Crystal, Space group, Case, Method, Remark, Cell volume per atom [Å³/atom], measured
zinc(II) sulfide (ZnS), "I4/m, no. 87", -, PET-OMAD-S (machine-learned potential), -, 22.9, "ZnS (10-layer polytype, P63mc): volume = 19.76 Å³/atom (diffraction)"
C1 N3 Nb1 V3, "P3m1, no. 156", -, GGA-PBEsol, -, 9.2, -
As3 Ga4 In1 N2, "R3m, no. 160", uniaxial strain ε = -1.2% along [11-20], GGA-PBEsol, -, 18.7, -
As2 Cl1 Nd1 O4, "P4/mmm, no. 123", -, BEEF-vdW, -, 15.2, -
Co1 Ni4 Pt1 W6, "Amm2, no. 38", ε_biax = -4.5% in the (100) plane, SevenNet-0 (machine-learned potential), -, 13.4, -
purple plague (AuAl2), -, uniaxial strain ε = +2% along [110], r2SCAN+D3(BJ), -, 18.1, unstrained AuAl2 (Fm-3m): volume = 18.00 Å³/atom (diffraction)
Ba2 O1 S3 Sn1, "Immm, no. 71", -, AM05, -, 24.2, -
Mn2 N1 Zn2, "P4/mmm, no. 123", -, r2SCAN meta-GGA, doubtful: it relaxed to a cell whose proportions differ from the given one's by over 8%, 13.4, -